Calculated properties

When the indium gallium selenide InGaSe2 (R3m, no. 160) (-2.4% biaxial strain parallel to (0001), zero out-of-plane strain) is calculated with LDA, the energy relative to the unstrained structure is 10.79 meV/atom and the mean biaxial stress (tension positive) is -2.958 GPa.

When Pb2 Se1 Te2 Zn1 (P-3m1, no. 164) is calculated with PET-OMat-S (machine-learned potential), the mean atomic volume is 30 Å³ per atom.

We ran GFN1-xTB (tight binding) on Ge1 Si9 (R3m, no. 160) (remark: without LO-TO splitting) and found that its highest optical phonon frequency at Γ is 444 cm^-1.

We ran PBE on Al1 B2 In1 P4 (R3m, no. 160) and found that its calculated density is 3.453 g/cm3, its mean nearest-neighbour distance is 2.126 Å, its cell parameter a is 3.613 Å and its c lattice constant is 36.66 Å.

When β-Mn2V2O7 (C2/m, no. 12) is calculated with vdW-DF, the net spin moment is 0.9 μB/atom.

When O8 Si3 Ti1 (P-4m2, no. 115) (uniaxial strain ε = -1% along [001]) is calculated with PBEsol (remark: doubtful), the CBM effective mass is 2.30 m₀.

We ran TPSS on WC-type VC and found that its D(E) averaged from about 0.2 eV below to about 0.2 eV above EF is 0.677 states/eV per atom, its average Fermi velocity is 2.805 10⁵ m/s, its electron spin polarization in an energy window around EF is -11.53 % and its largest single-site spin moment (m_max) is 0.620 Bohr magnetons.

When WMoS2Se2 (Pm) is calculated with r2SCAN (remark: doubtful: it includes the strain energy of another functional's geometry), the formation energy per atom is -0.8 eV atom⁻¹.

When wurtzite MgO (P6_3mc, no. 186) (+2.25% biaxial strain parallel to (0001), zero out-of-plane strain) is calculated with PBE (remark: without LO-TO splitting), the highest optical phonon frequency at Γ is 500 cm^-1. Experimentally, unstrained MgO (rocksalt, Fm-3m) has a highest zone-centre phonon of 396 cm⁻¹ (single crystal, 300 K, infrared spectroscopic ellipsometry).

When B2 AlNi (Pm-3m) (+1.5% biaxial strain in the (111) plane) is calculated with PBE, the min. optical phonon freq. at Γ (imag. as negative) is 266.1 cm^-1.

When Ge2 Si4 W3 (Cm, no. 8) (under 8 GPa pressure) is calculated with PBEsol, the mean atomic volume is 13 Å³ per atom.

When the chromium gallium sulfide Cr4GaS8 (F-43m, no. 216) (in the unit cell of V4GaS8) is calculated with PBE, the theoretical energy gap is 0.0 eV.